Simulation summary

Compound & Space group & Case & Theory & Remark & Result & expt. \\
\hline
rhombohedral P2 Sc1 Ta1 & R3̄m & - & MACE-MPA-0 (machine-learned potential) & - & formation energy per atom -1.06 eV atom⁻¹ & - \\
tetragonal Pt2 Sc1 Si2 & I4/mmm & - & RPA@r2SCAN & - & formation energy per atom -0.84 eV atom⁻¹ & - \\
monoclinic Cl1 Cs5 F4 & C2/m & +3.38% shear strain between [100] and [010] & r²SCAN & without LO-TO splitting & top zone-centre optical mode 203 cm⁻¹ & - \\
rhombohedral Al2 Bi1 La1 O6 & R3 & +3% biaxial strain in the (0001) plane, other dimensions held & CAM-B3LYP+SOC & - & calculated minimum vertical band gap 6.916 eV & - \\
rhombohedral Br6 Mg1 Na2 Sn1 & R3 & - & r²SCAN & - & low-frequency dielectric constant 14.1 & - \\
Cd1 Te1 & - & +1.6% uniaxial strain along [110], other dimensions held & PBEsol & - & softest optical mode frequency at q = 0 (negative if unstable) 137.2 cm⁻¹ & - \\
rhombohedral Lu2 Se1 Sn1 & R3̄m & on the lattice of La2SnSe & SCAN+rVV10 & - & DOS within ~0.2 eV of E_F 0.176 states/eV per atom; Fermi-surface average of v_F 4.569 10⁵ m/s & - \\
trigonal Mo3 Se4 Te4 W1 & P3m1 & +3.38% shear strain between [1-100] and [11-20] & revPBE0+SOC & - & calculated bandgap 1.02 eV & - \\
Si5C & Imm2 & at 6 GPa & PBEsol & - & DOS within ~0.2 eV of E_F 0.098 states/eV per atom; isotropically averaged Drude plasma energy 2.124 eV; (ρλ)_avg over directions 58.50 10⁻¹⁶ Ω m² & - \\
luzonite-type InGa3P4 & P-43m & - & r²SCAN & - & cell volume per atom 21.5 A^3/atom & - \\
orthorhombic Ge1 Lu3 Se2 & Immm & - & HSE06 & without LO-TO splitting & top zone-centre optical mode 212 cm⁻¹ & - \\
cubic Cs1 N4 Rb1 V2 & F4̄3m & - & HSE06 & - & cell volume per atom 17.5 A^3/atom & - \\
orthorhombic B2 W1 & Pmmn & - & HSE06 & - & cell volume per atom 9.4 A^3/atom & B2 W1 (P6/mmm): volume 8.03 Å³/atom (diffraction) \\
hexagonal Mn1 Pd5 & P6̄2m & - & PBEsol & not the ground state & magnetic moment per atom 0.83 Bohr magnetons per atom & - \\
tetragonal Cd2 Ge1 Si1 Sr2 & P4mm & on the lattice of Sr2Mg2SiGe & HSE06 & - & DOS within ~0.2 eV of E_F 0.159 states/eV per atom & - \\
rhombohedral Ag3 Br6 Lu1 & R3 & on the lattice of Na3LuBr6 & HSE06+BSE & - & 589 nm refractive index with excitonic contributions included 2.152 & - \\
orthorhombic C1 Cu1 N1 O1 & Cmcm & - & HSE06+D3 & - & ρ 3.323 g cm⁻³; average nearest-neighbour interatomic distance 1.381 Å; length of lattice vector b 10.08 Å; c 5.115 Å; average distance from Cu to its 2 nearest neighbors 1.950 Å & - \\
Mg2RuSn & P63/mmc & - & MACE-MPA-0 (machine-learned potential) & - & softest optical mode frequency at q = 0 (negative if unstable) 65.90 cm⁻¹ & - \\
monoclinic Ge2 Si1 Sn1 & C2/m & - & HISS & - & calculated minimum vertical band gap 0.911 eV & - \\
Pd6Ge2S & P-62m & - & r²SCAN & - & cell volume per atom 15.0 A^3/atom & - \\
orthorhombic Ge2 Pb1 Sn1 & Pmc2₁ & -0.8% biaxial strain in the (001) plane & PBEsol & without LO-TO splitting & top zone-centre optical mode 224 cm⁻¹ & - \\
monoclinic Nb1 Pt3 Ru6 Ta2 & C2/m & at 2 GPa & r²SCAN & without LO-TO splitting & top zone-centre optical mode 239 cm⁻¹ & - \\
trigonal Mg1 Pb2 S1 Se2 & P3m1 & - & TPSS & - & calculated bandgap 0.40 eV & - \\
ZrSi2-type HfSi₂ & - & at 16 GPa & HSE06 & - & calculated bandgap 0.00 eV & HfSi2 (Cmcm) at ambient pressure: band gap 0 eV (metallic, no gap) \\
rhombohedral Hg1 Li1 N1 & R3m & - & mTASK & - & DOS within ~0.2 eV of E_F 0.226 states/eV per atom & - \\
Sr2GeSe4 & Ama2 & -2.25% biaxial strain in the (001) plane, other dimensions held & r²SCAN & - & low-frequency dielectric constant 10.8 & - \\
rhombohedral Ca1 Ga3 Li1 Ru1 & R3m & -1.5% biaxial strain in the (0001) plane & r²SCAN & - & unit-cell parameter a 5.362 Å; c 12.40 Å; ρ 5.764 g cm⁻³; average nearest-neighbour interatomic distance 2.703 Å; minimum first-shell distance around Ca 3.034 Å; longest Ca bond length in the first coordination shell 3.250 Å & - \\
Be5Ti & P6/mmm & - & r²SCAN & - & cell volume per atom 9.4 A^3/atom & - \\
SiC & Cm & - & HSE06 & - & DOS within ~0.2 eV of E_F 0.122 states/eV per atom & - \\
Hf6Al3CN2 & C2/m & - & PBEsol & - & transverse sound velocity v_t of the polycrystalline aggregate 3.069 km s⁻¹; Debye temperature derived from elastic moduli 404.4 K & - \\
orthorhombic Ca1 Ga1 Sr1 Zn1 & Amm2 & - & r²SCAN & - & formation energy per atom -0.34 eV atom⁻¹ & - \\
rock salt HfN & - & +5.4% shear strain between [110] and [001] & PET-OMAD-S (machine-learned potential) & - & softest optical mode frequency at q = 0 (negative if unstable) 495.7 cm⁻¹ & - \\